Simulation summary

Formula, Symmetry, Case, lab value, Functional, Remark, Calculated Eg [eV]
Cs2Pb5B4Se12, "P1, no. 1", -, -, hybrid DFT (HSE06), -, 1.84
Tb2MgS4, "Fd-3m, no. 227", -, -, DFT (r2SCAN), 4f levels left out, 2.16
Ru2P2S, "P21/c, no. 14", -, -, r2SCAN+rVV10, -, 0.00
SrMgO, "P4/nmm, no. 129", NSP calculation, -, DFT (r2SCAN), -, 0.00
Cs2PtGe3, "P-62m, no. 189", -, -, hybrid DFT (HSE06), -, 0.00
Cs4RbAu5, P4/mmm, -, -, hybrid DFT (HSE06), -, 0.96
Hg2Se, "C2/c, no. 15", -, -, r2SCAN+rVV10, -, 0.00
RbScCl3, "Pnma, no. 62", -, -, HSEsol, -, 1.38
Ti2Ni3Bi3, "C2/m, no. 12", -, -, r2SCAN+rVV10, -, 0.00
Sc2Ta3Ir5, "P-3m1, no. 164", -, -, DFT (r2SCAN), -, 0.00
FeGa3O6, "P-6m2, no. 187", -, "Ga1.5Fe0.5O3 (alloy, C2/m): band gap = 2.78 eV (film, doped, optical transmission)", hybrid DFT (HSE06), -, 3.08
LiAg2AsO4, "P-42c, no. 112", -, -, DFT (r2SCAN), -, 0.89
FeSO4·5H2O, P-1, -, -, hybrid DFT (HSE06), -, 4.30
IrGe, "Pnma, no. 62", -, "band gap = 0 eV (a metal, no gap)", DFT (r2SCAN), -, 0.00
LiBiO2, Fdd2, -, -, hybrid DFT (HSE06), -, 1.71
Ag2CuSbO4, P21/c, -, -, r2SCAN+rVV10, -, 0.71